monoclinic GaAl₄NAs₄ (space group Cm), neutral missing nitrogen atom, 50-atom simulation cell / r2SCAN+D3(BJ)-ATM / computed HOMO-LUMO gap 0.315 eV
orthorhombic In₃Ga₂Sb₅ (space group F222), substitutional arsenic on the antimony site (site 3 of 3), site fraction 1/15 / r2SCAN meta-GGA / lattice parameter a 6.346 Å / b-axis lattice constant 6.348 Å / c lattice constant 31.93 Å / mean dopant–neighbour distance over the 4 closest atoms 2.665 Å / change in cell volume per atom -1.399 %
orthorhombic Sc₅SbBi₄ (space group Immm), neutral missing bismuth atom (site 1 of 2), 30-atom simulation cell / r2SCAN meta-GGA / mean outward relaxation of the nearest neighbours around the defect 0.039 Å / largest displacement of a host atom 0.049 Å
TaNb7N4 (space group P3m1), B substituting for N (site 2 of 4), 1 in 16 / HSE06 hybrid DFT / mean density of states in a window of roughly ±0.4 eV centred on EF 0.330 states/eV per atom
tetragonal PdAl₄Si (space group I4₁/amd), (110) facet, film thickness 4.2 Å / r2SCAN meta-GGA / specific surface energy 1.19 J/m²
tetragonal Mg₂SeTe (space group P4/mmm), substitutional antimony on the selenium site, doped with 25% antimony / r2SCAN meta-GGA / computed largest energy gap near the Fermi level 0.224 eV / computed HOMO-LUMO gap 0.000 eV
tetragonal Cs₅AgBr₄ (space group I4/mmm), (110) facet, film thickness 14.5 Å / TM / VBM depth below vacuum 3.53 eV
Mn2Co3Pt4Ni3 (space group P2/m), Ga substituting for Pt (site 3 of 3), 1 in 16 / DFT (PBEsol) / mean density of states in a window of roughly ±0.4 eV centred on EF 1.325 states/eV per atom / spin polarization around the Fermi energy -10.31 % / net spin magnetization integrated over the cell 54.35 μB / largest atomic spin magnetic moment 3.137 μB
monoclinic Ca₂Nb₂O₇ (space group C2/m) / MACE-MPA-0 (machine-learned potential) / volume per atom 16.7 A^3/atom; vs lab value: Ca2Nb2O7 (Pna21): volume 12.73 Å³/atom (293 K, diffraction)
monoclinic Hg₂Zn₃Se₃Te₂ (space group Cm), (010) facet, film thickness 8.5 Å / r2SCAN meta-GGA / electron affinity 4.05 eV
rhombohedral MgCu₂Se₂ (space group R3̄m), (112̄0) facet, film thickness 7.8 Å / HSE06 hybrid DFT / computed Eg 1.81 eV
monoclinic Ti₂VSn₂S₁₀ (space group C2/m), free-standing 2D crystal, 1L / DFT-LDA / mean density of states in a window of roughly ±0.2 eV centred on EF 0.351 states/eV per atom / spin polarization around the Fermi energy 81.97 % / largest atomic spin magnetic moment 0.951 μB
Nb6Mo5Ge (space group C2/m), neutral Nb vacancy (next to 1 Ge, 7 Mo and 6 Nb), 24-atom cell / r2SCAN meta-GGA / mean density of states in a window of roughly ±0.4 eV centred on EF 0.726 states/eV per atom
IrPt2Ni3Al6 (space group P4mm), neutral Pt vacancy (next to 8 Al, 1 Ni and 5 Pt), 48-atom cell / DFT (PBEsol) (remark: doubtful: a reported test of magnetic order or of stability may not show what is said of it) / mean density of states in a window of roughly ±0.4 eV centred on EF 0.374 states/eV per atom
rhombohedral RbYIn₂I₆ (space group R3), neutral missing iodine atom (2-fold site), 30-atom simulation cell / HSE06 hybrid DFT / computed largest energy gap near the Fermi level 1.836 eV / computed HOMO-LUMO gap 0.928 eV / net spin magnetization integrated over the cell 1 μB / largest atomic spin magnetic moment 0.130 μB
monoclinic RhClI₂ (space group C2/m) / HSE06+D3 / average layer-to-layer distance 6.557 Å
monoclinic ZrTi₂Pd₃GeSi₂ (space group Cm) / r2SCAN meta-GGA / density 6.674 g/cm3 / average nearest-neighbor distance ⟨dNN⟩ 2.527 Å / lattice parameter a 13.95 Å / b-axis lattice constant 4.205 Å / c lattice constant 5.956 Å / β (conventional cell) 115.3 deg
orthorhombic CdZnSSe (space group Pmm2), neutral missing sulfur atom (site 1 of 3), 24-atom simulation cell / HSE06 hybrid DFT / computed largest energy gap near the Fermi level 1.910 eV / computed HOMO-LUMO gap 1.910 eV; vs lab value: Cd0.5Zn0.5S0.5Se0.5 (wurtzite, P63mc): band gap 2.43 eV (film, 300 K, optical transmission)
MnAuSe4 (space group P2/m), Br substituting for Se (next to 2 Au and 1 Mn), 25% Br / DFT (PBEsol) / lattice parameter a 4.954 Å / b-axis lattice constant 3.609 Å / c lattice constant 7.101 Å / mean dopant–neighbour distance over the 3 closest atoms 2.644 Å / change in cell volume per atom 1.431 %
WMo2S5Te (space group Cm), sheet, 3 layers / r2SCAN+D3(BJ) / average nearest-neighbor distance ⟨dNN⟩ 2.432 Å / thickness d from the bottommost to the topmost atom 16.57 Å / average layer-to-layer distance 6.514 Å
KAgCdSe2 (space group P-1), Li substituting for Ag (site 2 of 2), 1 in 6 / DFT (PBEsol) / lattice parameter a 5.707 Å / b-axis lattice constant 6.955 Å / c lattice constant 7.319 Å / mean dopant–neighbour distance over the 2 closest atoms 2.361 Å / change in cell volume per atom -0.147 %
hexagonal Mg₃Pt₃Al₂ (space group P6₃/mcm), neutral native platinum interstitial, supercell size: 32 atoms, reference: pure elements / PET-OMAD-S (machine-learned potential) / energy of formation 0.34 eV
VPt3 (space group Pm-3m), Nb substituting for V, 1 in 8 / DFT (PBEsol) / ΔE_sub -0.54 eV
monoclinic Sr₃Au₄Cu₂ (space group C2/m) / r2SCAN+D3(BJ)-ATM+SOC / computed Eg 0.00 eV
rhombohedral BiNiF₆ (space group R3̄), substitutional lead on the bismuth site, site fraction 1/4 / r2SCAN+rVV10 (remark: doubtful) / net spin magnetization integrated over the cell 5 μB
monoclinic Pb₄CdTe₅ (space group C2/m), substitutional tin on the lead site (site 2 of 2), site fraction 1/12 / r2SCAN meta-GGA / ΔE_sub 0.51 eV
CdZn4S2Te3 (space group Cm), (010) surface, 6.2 Å film / optPBE-vdW (remark: doubtful: it includes the strain energy of another functional's geometry) / specific surface energy 0.40 J/m²
orthorhombic Sr₃GeO (space group Imma) / DFT (PBEsol) / K0 50 GPa
monoclinic Cd₄ZnSe₃S₂ (space group C2) / HSE06 hybrid DFT / density 5.156 g/cm3 / average nearest-neighbor distance ⟨dNN⟩ 2.495 Å / lattice parameter a 13.24 Å / b-axis lattice constant 5.954 Å / c lattice constant 9.385 Å / β (conventional cell) 134.7 deg
tetragonal YNbO4 (space group I41/a) / HSE12s / computed Eg 5.73 eV; vs lab value: YNbO4 (monoclinic fergusonite, C2/c): band gap 4.55 eV (powder, UV-vis diffuse reflectance)
orthorhombic BaPbTiSnO₆ (space group Pmmm) / HSE06 hybrid DFT (remark: doubtful: the cell and its end members may not have kept one structure) / enthalpy of mixing ΔH_mix from the P4/mmm end members Ba₂TiSnO₆ and Pb₂TiSnO₆ 1.464 meV per atom
triclinic Au₂Ag₂GaSn₇ (space group P1), long dopant–dopant distance / HSE06 hybrid DFT / mean density of states in a window of roughly ±0.4 eV centred on EF 0.365 states/eV per atom